Simulation summary

| compound | space group | system | theory | remark | result | experiment |
|---|---|---|---|---|---|---|
| In₃GaAsSb₃ | Cm | - | mBJ | - | hole effective mass (harmonic mean over directions) 0.075 m_e | - |
| LiAu₃ | I4/mmm | - | GGA-PBEsol | - | electronic density of states near the Fermi level (within about 0.2 eV) 0.239 states/eV per atom; mean Fermi velocity ⟨vF⟩ 10.64 10⁵ m/s | - |
| PtNiSi | F4̄3m | P = 20 GPa | revPBE | - | V/N 14 Å³ per atom | - |
| MnFePtNi9 | P4mm | -0.8% biaxial strain in the (110) plane | GGA-PBEsol | - | V/N 11 Å³ per atom | - |
| NbSeSCl₂ | - | sheet | PBE0@PBE | - | calculated electronic band gap 3.0 eV | - |
| MgSiO₃ | C2/m | +2.25% strain applied along the [010] axis | r2SCAN+D3(BJ)-ATM | - | V/N 10 Å³ per atom | unstrained MgSiO3 (Pbca): volume 10.42 Å³/atom (diffraction) |
| LuMn₂Sb₂ | P3̄m1 | - | GGA-PBEsol | - | density 7.927 g/cm3; average nearest-neighbor distance 2.675 angstrom; lattice parameter along the a axis 4.329 angstrom; lattice constant c 6.819 angstrom; mean distance d_avg of the 6 nearest atoms from the Lu site 3.021 angstrom | - |
| Na4RuPtSb4 | C2/m | +0.75% uniaxial strain along [010] | r²SCAN | doubtful | lattice parameter along the a axis 14.08 angstrom | - |
| MgCoCr₄O₈ | F4̄3m | - | PBE+U | - | lattice parameter along the a axis 8.475 angstrom | - |
| SrPbTi₂O₆ | Pmm2 | +4.5% [001]/[100] shear strain | r²SCAN | - | E_strain 5.967 meV per atom; shearing stress (τ) 3.532 GPa | - |
| AlBNSb | P3m1 | - | LDA | - | V/N 16 Å³ per atom | - |
| MnCoNi₂ | F4̄3m | - | PET-OMat-S (machine-learned potential) | - | G_VRH 46.51 GPa; Hill-averaged Young's modulus 127.3 GPa; elastic modulus C11 170.0 GPa; elastic modulus C12 157.9 GPa; elastic modulus C44 127.5 GPa; Poisson's ratio (Hill) 0.369 | - |
| WReSSe₃ | - | sheet, biaxially strained in plane by +3% | GGA-PBEsol | doubtful | vacuum work function 4.2 eV | - |
| In2Ga6Te3Se5 | P3m1 | +3.6% shear strain between [1-100] and [0001] | LDA | - | calculated electronic band gap 0.3 eV | - |
| Sr₂SnNbO₆ | P4/mmm | - | SevenNet-l3i5 (machine-learned potential) | - | V/N 14 Å³ per atom | - |
| Co₈Si₃Ge | Pm | spin polarisation off | LDA | - | electronic density of states near the Fermi level (within about 0.4 eV) 1.041 states/eV per atom | - |
| Pd₂Ni₅ | C2/m | spin polarisation off | AM05 | - | electronic density of states near the Fermi level (within about 0.2 eV) 2.914 states/eV per atom; total energy relative to the FM-initialised calculation 60.10 meV per Ni atom | - |
| WNbMo₂ | P2/m | - | GGA-PBE | - | calculated electronic band gap 0.0 eV | - |
| Pt₂Ni₂Ga₃Al₃ | Pm | -1.5% equibiaxial strain in (001) | GGA-PBE | - | lattice parameter along the a axis 5.024 angstrom; unit-cell parameter b 4.102 angstrom; lattice constant c 7.319 angstrom; density 8.780 g/cm3; average nearest-neighbor distance 2.459 angstrom; shortest Ni–neighbor distance in the first coordination shell 2.423 angstrom | - |
| Sr₂HfSnO₆ | P4/m | P = 4 GPa | GGA-PBEsol | - | lattice parameter along the a axis 5.640 angstrom; lattice constant c 4.114 angstrom; density 7.214 g/cm3; average nearest-neighbor distance 2.150 angstrom; shortest Sr–neighbor distance in the first coordination shell 2.581 angstrom; maximum distance from Sr to its first-shell neighbors 2.820 angstrom | - |
| InGaS₂ | - | sheet | PBE+D3 | - | formation energy -0.6 eV per atom | - |
| NbTi₃O₈ | P2/m | +4.5% [010]/[001] shear strain | GGA-PBE | - | E_strain 6.953 meV per atom; shearing stress (τ) 4.492 GPa | - |
| Ta₂SiSe₂ | - | sheet | GGA-PBE | - | vacuum work function 4.8 eV | - |
| α′-AlH₃ | - | - | GGA-PBE | - | density 1.248 g/cm3; average nearest-neighbor distance 1.721 angstrom; lattice parameter along the a axis 6.527 angstrom; unit-cell parameter b 11.12 angstrom; lattice constant c 6.599 angstrom; mean distance d_avg of the 2 nearest atoms from the H site 1.722 angstrom | a = 6.47, b = 11.117, c = 6.562 Å (powder neutron diffraction, on the paper's own axes); AlH3 (α, R-3c): density 1.477 g/cm³ |
| InAgTe₂ | P4̄2₁m | +1.5% equibiaxial strain in (100) | r²SCAN | - | E_strain 2.142 meV per atom; mean in-plane stress (negative in compression) 0.787 GPa | - |
| Hf2SSe3 | P-3m1 | P-3m1 order with 12% unlike pairs | LDA | doubtful: it includes the strain energy of another functional's geometry | total energy with respect to the P3̄m1 configuration with 25% unlike-atom pairs -0.348 meV per atom | - |
| KGdMo₂O₆ | P4/mmm | - | GGA-PBE | - | net spin moment 0.7 μB per atom | - |
| ZnGeN₂ | P6̄m2 | - | r²SCAN | - | electronic density of states near the Fermi level (within about 0.2 eV) 0.180 states/eV per atom; mean Fermi velocity ⟨vF⟩ 3.126 10⁵ m/s | - |
| B1 HfC | - | -1.5% equibiaxial strain in (110) | GGA-PBE | - | V/N 12 Å³ per atom | - |
| CoNiSi₄ | P4/mmm | P = 6 GPa | GGA-PBEsol | without LO-TO splitting | highest Γ-point phonon frequency 455 cm^-1 | - |
| Co3PtSi4 | R3 | - | GGA-PBE | - | V/N 12 Å³ per atom | - |
| MnPtIn | P63/mmc | - | GGA-PBE | - | formation energy -0.2 eV per atom | - |